First-principles data

Pb4MgSe3Te2 (R3m) / PET-OMAD-S (machine-learned potential) / volume: 28.7 Å³ per atom
AuHgGe8 (C222) / DFT (PBE) / formation energy: 0.23 eV per atom
CsCaBr3 (P63/mmc) / PBE+D3 / volume: 37.8 Å³ per atom
HfSnC2O8 (I-4m2), 1.5 GPa / DFT (PBEsol) / volume: 9.2 Å³ per atom
TaTiSi2 (Cmmm), -3% (001) biaxial strain / DFT (PBEsol) / volume: 14.5 Å³ per atom
Sn4S5Se3 (Cm) / MACE-MPA-0 (machine-learned potential) / lowest optical phonon at the zone centre (negative if imaginary): 51.56 cm⁻¹
TaNbSb2 (P1), P1-type order, 69% pairs of dissimilar atoms / PET-OMAD-S (machine-learned potential) / transverse speed of sound in a polycrystal: 2.514 km/s / elastic Debye temperature: 304.3 K
HfWN2 (P-6m2) / DFT-LDA / density of states within about 0.2 eV of the Fermi level: 0.240 states/eV per atom / mean Fermi velocity: 2.868 10⁵ m/s
SnSi7C8 (R3m), -1% (0001) biaxial strain / GFN1-xTB (tight binding) / hole mass (harmonic mean over directions): 1.360 m_e
SnZr2WS8 (P3m1) / GFN1-xTB (tight binding) (remark: doubtful: it relaxed to a cell whose proportions differ from the given one's by over 8%) / density of states within about 0.4 eV of the Fermi level: 0.368 states/eV per atom
CaSnHfTiO6 (F-43m) / DFT (PBEsol) / formation energy: -2.85 eV per atom
KCdSb (P4/nmm), uniaxially strained by +1.5% along [110] / SevenNet-0+D3(BJ) (machine-learned potential) (remark: without LO-TO splitting) / highest zone-center phonon: 130 cm⁻¹
ilmenite zinc metastannate / revPBE (remark: doubtful: it includes the strain energy of another functional's geometry) / energy relative to the R32 structure: -7.36 meV/atom
TiMoC2 (R-3m), +1.2% uniaxial strain along [0001] / DFT (PBE) / volume: 10.3 Å³ per atom
Ta5TiC3N3 (Imm2) / PET-OMat-S (machine-learned potential) / lowest optical phonon at the zone centre (negative if imaginary): 128.8 cm⁻¹
Ti4Cr2AlSn (R-3m) / SevenNet-l3i5 (machine-learned potential) / shear modulus (Hill average): 23.04 GPa / Young's modulus (Hill average): 65.85 GPa / elastic constant C11: 181.2 GPa / elastic constant C12: 133.7 GPa / elastic constant C13: 138.6 GPa / elastic constant C33: 212.9 GPa
Co6Pd (C2/m), -1% (100) biaxial strain / DFT (PBEsol) / lattice constant a: 7.984 Å / lattice constant b: 3.501 Å / lattice constant c: 5.536 Å / density: 9.959 g/cm³ / mean distance to the nearest neighbour: 2.412 Å / shortest distance from Pd to its first shell of neighbours: 2.518 Å
CaCd2 (P6/mmm) / DFT (PBEsol) / formation energy: -0.34 eV per atom
Ba3CoO4F (I4/mcm) / PBE+U / formation energy: -2.78 eV per atom
SnTi3O8 (P3m1) / DFT (PBEsol) (remark: doubtful) / formation energy: -2.61 eV per atom
Zn2SSe (Cm) / DFT (PBEsol) (remark: without LO-TO splitting) / highest zone-center phonon: 318 cm⁻¹
BaAg2Pb (R-3m), uniaxially strained by -1% along [0001] / DFT (PBE) / volume: 31.0 Å³ per atom
wurtzite indium antimonide / PET-MAD-S 1.6+D3(BJ) (machine-learned potential) / volume: 34.4 Å³ per atom; vs observed: InSb (F-43m): volume = 34.12 Å³/atom (diffraction)
In2GaAs3 (I-4m2) / PET-MAD-S 1.6 (machine-learned potential) / elastic constant C44: 40.31 GPa / Poisson's ratio (Hill average): 0.277 / Vickers hardness (empirical estimate): 4.538 GPa / longitudinal speed of sound in a polycrystal: 4.220 km/s / transverse speed of sound in a polycrystal: 2.343 km/s / elastic Debye temperature: 260.6 K